Simulation summary

With rVV10, we obtain for the molybdenum vanadium telluride Mo3VTe8 in Pmm2 a lattice constant a of 3.608 Å, a lattice parameter b of 14.01 Å and a c-axis lattice parameter of 6.275 Å.
With PBEsol, we obtain for Ge_{Al} in yttrium aluminum carbide YAlC in Cmcm (1 in 12) a DOS within ~0.4 eV of EF of 0.205 states/eV per atom.
Calculations on a (001) film of intermetallic SrCuSn2 (about 9 Å thick) with PBEsol+D3(BJ) yield a DOS within ~0.2 eV of EF of 0.493 states/eV per atom.
Calculations on Sb_{S} (site 1 of 5) in ordered MoS1.25Se0.75 in P3m1 (6.67% Sb) with LDA (remark: doubtful) yield a total magnetization of the cell of 0.008 μB and a max. atomic spin moment ms of 0.001 μB.
With r2SCAN+D3(BJ), we obtain for the (100) surface plane of palladium zinc silicide Pd5Zn2Si in Pbam (10.7 Å film) a DOS within ~0.2 eV of EF of 0.288 states/eV per atom.
With DD-r2SCANH, we obtain for Cd_{Ti} in n = 2 Ruddlesden–Popper Sr3Ti2O7 (1 in 8) (remark: doubtful) a calculated maximum gap around the Fermi energy of 2.281 eV, a total magnetization of the cell of 0.500 μB and a max. atomic spin moment ms of 0.598 μB. Experimentally, undoped Sr3Ti2O7 (I4/mmm) has an optical gap of 3.22 eV (taken as an indirect gap, at an unstated temperature, by photocurrent spectroscopy).
Calculations on Zr_{Hf} (site 2 of 4) in Hf4S3Se4Te in P3m1 (1 in 12) with rVV10 yield a substitution energy E_sub of -0.1 eV.
Calculations on the tantalum niobium carbide TaNb2C2 in R-3m with HSE06 yield a DOS within ~0.4 eV of EF of 0.309 states/eV per atom.
With r2SCAN, we obtain for S_{Cl} (site 2 of 4) in Sc5CCl8 in C2/m (1 in 16) a lattice constant a of 17.94 Å, a lattice parameter b of 3.542 Å, a c-axis lattice parameter of 12.12 Å, an average distance from the dopant site to its 3 nearest neighbors of 2.463 Å and a per-atom volume change ΔV/V0 of 0.379 %.
Calculations on Pb_{Ba} (site 2 of 3) in barium hafnium sulfide Ba5Hf4S13 in I4/mmm (1 in 10) with optB86b-vdW (remark: doubtful: it includes the strain energy of another functional's geometry) yield a substitution energy E_sub of 4.5 eV.
Calculations on TiSiC2 in R3m with r2SCAN (remark: doubtful) yield a harmonic mean of the directional hole effective masses of 0.767 mₑ.
With PET-OMat-S (machine-learned potential), we obtain for neutral Ga_{Zn} in intermetallic Ca2LaZn2Ga2 in R-3m (28-atom cell, from the pure elements) an energy of formation of -0.3 eV.
Calculations on the (001) surface of NbGaF6 in Fm-3m (13.4 Å film) with HSE12 yield an E_vac − E_VBM of 8.1 eV.
Calculations on Hf_{Sr} (14-fold site) in intermetallic Sr5Al6 in P-6m2 (1 in 20) with HISS yield a DOS within ~0.4 eV of EF of 0.432 states/eV per atom.
With HISS, we obtain for PrPdGa in Pnma a calculated band-gap energy of 0.0 eV.
With TM, we obtain for neutral V_{As} (8-fold site) in potassium tantalum arsenide K7TaAs4 in Pmn2_1 (24-atom cell, from the pure elements) (remark: doubtful: it includes the strain energy of another functional's geometry) an energy of formation of 3.3 eV.